Simulation summary

Within a Pourbaix diagram (r²SCAN, with tabulated energies of ions and oxides), Li<sub>2</sub>Mg<sub>2</sub>Te<sub>3</sub> (Cmcm, No. 63) (pH: 7) is found to have an aqueous decomposition free energy ΔG<sub>pbx</sub> at 0 V and pH 7 of 1.01 eV/atom, an atomic fraction lost to dissolution or gas evolution at pH 7 and 0 V (excluding O and H) of 57 % and a volume of oxygen-bearing solid decomposition products relative to the original volume at 0 V and pH 7 of 0.0.
Within r2SCAN, Rb<sub>3</sub>AlO<sub>3</sub> (P-1, No. 2) is found to have a calculated energy band gap of 2.76 eV.
Dy<sub>2</sub>O<sub>3</sub> (dysprosium oxide) (P4<sub>2</sub>/nmc, No. 137) was studied in HSE06 (remark: 4f levels left out), where its calculated smallest direct band-gap energy E<sub>g</sub>,dir equals 5.02 eV. When Dy2O3 (Ia-3) is measured, the band gap is 4.9 eV.
Within HSE06, TlScS<sub>2</sub> (R-3m, No. 166) is found to have a calculated energy band gap of 1.31 eV. When TlScS2 (P63/mmc) is measured, the band gap is 1.51 eV (optical).